[PET-OMat-S (machine-learned potential)] CoFeNi3Pt3 [Pmm2, orthorhombic] (remark: without LO-TO splitting): maximum zone-center phonon frequency (no LO-TO splitting) = 244 cm^-1
[DFT (PBEsol)] SnGe [I-4m2] (remark: without LO-TO splitting): maximum zone-center phonon frequency (no LO-TO splitting) = 157 cm^-1
[PET-OMat-S (machine-learned potential)] AlCoMnSn [F-43m, cubic] (remark: without LO-TO splitting): maximum zone-center phonon frequency (no LO-TO splitting) = 269 cm^-1
[PET-MAD-S 1.6 (machine-learned potential)] titania-II [Pbcn, orthorhombic], +0.5% [001] uniaxial strain (remark: without LO-TO splitting): maximum zone-center phonon frequency (no LO-TO splitting) = 797 cm^-1; vs experimental value: unstrained TiO2 (P42/mnm): highest zone-centre phonon = 828 cm⁻¹ (300 K, polarised Raman)
[PET-OMat-S (machine-learned potential)] Hg8S4SeTe3 [Cmm2, orthorhombic] (remark: without LO-TO splitting): maximum zone-center phonon frequency (no LO-TO splitting) = 226 cm^-1
[DFT (PBEsol)] Ca3PSb [Pmm2, orthorhombic], -0.75% isotropic strain within the (010) plane (remark: without LO-TO splitting): maximum zone-center phonon frequency (no LO-TO splitting) = 273 cm^-1
[PET-MAD-S 1.6 (machine-learned potential)] ordered In0.5Ga0.5N [P3m1, trigonal], pressure: 4 GPa (remark: without LO-TO splitting): maximum zone-center phonon frequency (no LO-TO splitting) = 681 cm^-1
[MACE-MPA-0+D3(BJ) (machine-learned potential)] AlGa2GdO6 [Cm, monoclinic] (remark: without LO-TO splitting): maximum zone-center phonon frequency (no LO-TO splitting) = 803 cm^-1